DFT results

With HSE06@PBE, we obtain for Ga3 In1 O6 (R3) a calculated direct band gap of 3.891 eV. When In0.5Ga1.5O3 (alloy, monoclinic beta-Ga2O3 type (dominant), C2/m) is measured, the band gap is 4.55 eV (film).
Calculations on HfCl4 (hafnium tetrachloride) (C2/c) with HSE06 yield a calculated bandgap energy of 5.11 eV.
Calculations on W4AlC3 (P63/mmc) with MACE-MPA-0 (machine-learned potential) yield a C44 of 125.7 GPa, a Poisson's ratio ν_H in the Hill approximation of 0.329, a polycrystalline P-wave velocity of 5.410 km/s, an isotropic aggregate V_S of 2.734 km/s and a Debye temperature Θ_D from the average sound velocity of 401.6 K.
With HSE06@PBE, we obtain for HfO2 (hafnia) (Pca21) a calculated bandgap energy of 6.23 eV. As measured, HfO2 (monoclinic, P21/c) has a band gap of 5.7 eV.
Calculations on B2 C2 Mn1 Ru3 (P-6m2) with GGA-PBEsol (remark: doubtful: it includes the strain energy of another functional's geometry) yield an E_form of 0.14 eV/atom.
Calculations on B2 MgAg (Pm-3m) (-0.75% biaxial strain in the (111) plane) with SevenNet-0 (machine-learned potential) yield a strain energy E_s of 0.680 meV/atom and a half-trace of the in-plane stress tensor (compression negative) of -0.788 GPa.
With GGA-PBEsol, we obtain for Al2 Cu1 Rh1 (P4/mmm) an electronic density of states near the Fermi level (within about 0.2 eV) of 0.367 states/eV per atom, an avg. Fermi velocity v_F of 6.864 10⁵ m/s, an intraband plasma frequency ω_p (isotropic average) of 6.472 eV, an unscreened plasma energy in the basal plane of 7.015 eV, an intraband plasma energy for polarisation parallel to the c axis of 5.218 eV and an orientationally averaged ρλ figure of merit of 9.379 10⁻¹⁶ Ω m².
With GGA-PBEsol, we obtain for Al1 Ga2 O6 Sc1 (Cm) an effective mass of electrons of 0.34 m_0.
With GGA-PBEsol, we obtain for Al2 Ru1 (P-3m1) (on the lattice of Al2Cu) a calculated bandgap energy of 0.00 eV. Experimentally, unstrained Al2 Ru1 (Fddd) has a band gap of 0.3 eV (polycrystal, 95% dense, Arrhenius fit of resistivity above 500 K).
Calculations on Al1 Ga1 In2 S6 (P-6m2) (at 1 GPa) with MACE-MPA-0 (machine-learned potential) yield a volume of 21.0 A^3/atom.
Calculations on Cl1 Ge1 Sb1 Sn1 (Amm2) with PET-OMAD-S (machine-learned potential) yield a volume of 24.1 A^3/atom.
Calculations on Al1 Bi2 O6 Sc1 (R3) with vdW-DF-C09 yield a Debye temperature Θ_D from the average sound velocity of 390.4 K.
Calculations on Nb1 Pt1 Y1 Zn1 (Pm) (-1% biaxial strain in the (001) plane) with GGA-PBE yield an electronic density of states near the Fermi level (within about 0.2 eV) of 0.930 states/eV per atom, an avg. Fermi velocity v_F of 2.332 10⁵ m/s, a strain energy E_s of 1.800 meV/atom and a half-trace of the in-plane stress tensor (compression negative) of -1.335 GPa.
Calculations on Ga1 Sb1 Se2 Te1 (Cm) with r2SCAN+D3(BJ) yield an electronic density of states near the Fermi level (within about 0.2 eV) of 0.130 states/eV per atom.
Calculations on BaB6 (barium hexaboride) (Pm-3m) with GGA-PBEsol yield a crystallographic density D_x of 4.382 g/cm3, an average nearest-neighbor distance of 1.938 Å, a unit-cell parameter a of 4.247 Å and an avg. NN distance at the Ba site (24 neighbors) of 3.127 Å. In experiments on BaB6 (Pm-3m), the density is 4.36 g/cm³ (cubic, 289 K) and a = 4.28 Å (CaB6 type, X-ray diffraction).
With GGA-PBEsol, we obtain for O6 Sn1 Zr2 (C2) a crystallographic density D_x of 3.095 g/cm3, an average nearest-neighbor distance of 1.943 Å, a unit-cell parameter a of 10.47 Å, a lattice parameter b of 6.122 Å, a c-axis length of 6.651 Å and an angle between the a and c axes of the conventional cell of 91.59 °.
With PBE+U, we obtain for Bi1 F2 Fe1 O2 (C2/c) a volume of 14.5 A^3/atom.
With GGA-PBEsol, we obtain for Ti2C (dititanium carbide) (Fd-3m) (remark: doubtful: it includes the strain energy of another functional's geometry) an E_form of -0.72 eV/atom.
With GGA-PBEsol, we obtain for O5 Ti1 W1 (Pm) (at 5 GPa) a directional harmonic mean hole mass ⟨1/m_h*⟩⁻¹ of 1.859 m_0.
Calculations on rutile germania (at 5 GPa) with GGA-PBEsol yield a lowest zone-centre optic mode frequency (negative when imaginary) of 142.3 cm^-1, a mean high-frequency relative permittivity of 4.300 and a mean long-wavelength refractive index of 2.074. Experiment gives GeO2 (P42/mnm) at ambient pressure an electronic permittivity of 4.1 (in the basal plane). Experiment gives GeO2 (tetragonal, rutile, P42/mnm) at ambient pressure a refractive index of 2.05.
With SevenNet-l3i5 (machine-learned potential), we obtain for Cu1 In1 O1 (Cmme) (remark: doubtful: it relaxed to a cell whose proportions differ from the given one's by over 8%) an E_form of -0.46 eV/atom.
Calculations on Cr1 N4 Nb2 W1 (Amm2) (-1% biaxial strain in the (001) plane) with GGA-PBEsol yield a magnetic moment of 0.17 μB/atom.
Calculations on Mo1 N2 Si1 (R-3m) with GGA-PBEsol yield an electronic density of states near the Fermi level (within about 0.2 eV) of 0.320 states/eV per atom and an avg. Fermi velocity v_F of 5.691 10⁵ m/s.
With PET-OMat-S (machine-learned potential), we obtain for MgZnO2 (Pm) (-1% biaxial strain in the (010) plane) a strain energy E_s of 1.349 meV/atom and a half-trace of the in-plane stress tensor (compression negative) of -1.692 GPa.
With GGA-PBE, we obtain for Al1 Fe1 La2 O6 (P4/mmm) (at 12 GPa) a magnetic moment of 0.23 μB/atom.
With WC, we obtain for Al3 Fe1 Ni3 Zn1 (P4mm) a volume of 11.7 A^3/atom.
With rev-vdW-DF2, we obtain for Se4 Ta1 W1 (P-6m2) an E_form of -0.67 eV/atom.
With LDA, we obtain for Mg2Ni (Fm-3m) an E_form of 0.06 eV/atom. Experiment gives Mg2Ni (hexagonal, P6222) a formation enthalpy of -12.4 kcal/mol (298 K).
With GGA-PBEsol, we obtain for 4H-silicon carbide (P63mc) (+1.6% uniaxial strain along [1-100]) an ε(0) of 10.7. Experiment gives unstrained SiC (4H, P63mc) a static permittivity of 9.66 (300 K).
With rev-vdW-DF2, we obtain for Mo1 Re1 Se4 (P-6m2) a volume of 20.3 A^3/atom.
With LDA, we obtain for Ag1 Cl4 In1 (C2/m) (+0.75% biaxial strain in the (100) plane) a strain energy E_s of 0.538 meV/atom and a half-trace of the in-plane stress tensor (compression negative) of 0.495 GPa.
With LDA, we obtain for O6 Si2 Sn1 (C222) (+2% uniaxial strain along [010], other dimensions held) a strain energy E_s of 1.584 meV/atom and a uniaxial stress σ (positive in tension) of 1.875 GPa.